Computed values

Calculations on B2 nickel monoaluminide (Pm3̄m, No. 221) ((111) in-plane biaxial strain of -1.6%) with PBE (remark: without LO-TO splitting) yield a highest-frequency Γ mode without LO–TO splitting of 320 cm^-1. Calculations on MoSeTe (P6̄m2, No. 187) with PBE+D3(BJ) (remark: without LO-TO splitting) yield a highest-frequency Γ mode without LO–TO splitting of 337 cm^-1. Calculations on a sheet of NbSSe (on the lattice of MoSSe) with MACE-MPA-0 (machine-learned potential) (remark: without LO-TO splitting) yield a highest-frequency Γ mode without LO–TO splitting of 364 cm^-1. With PET-MAD-S 1.6+D3(BJ) (machine-learned potential), we obtain for aluminium oxide (Al₂O₃) (R3m, No. 160) ([0001] axis strained uniaxially by -1.2%) (remark: without LO-TO splitting) a highest-frequency Γ mode without LO–TO splitting of 867 cm^-1. Experiment gives unstrained Al2O3 (corundum, R-3c) a highest zone-centre phonon of 751 cm⁻¹ (ceramic, Raman backscattering).